Ga2Al2GeO8 [C2/m] by PBEsol -> lattice constant a 11.94 Å, lattice constant b 2.955 Å, lattice constant c 9.302 Å, density 4.867 g/cm³, mean distance to the nearest neighbour 1.848 Å, β of the conventional cell 125.0 °
Bi2Sb2Se3S3, freestanding sheet by LDA (remark: doubtful: it includes the strain energy of another functional's geometry) -> formation energy -0.28 eV/atom
rocksalt PbS by PBE -> volume 27.1 Å³/atom [measured: volume = 25.91 Å³/atom (150 K, diffraction)]
NiAl3 [C2/m], (010) surface, 4.2 Å film by PBEsol -> surface energy 1.45 J/m2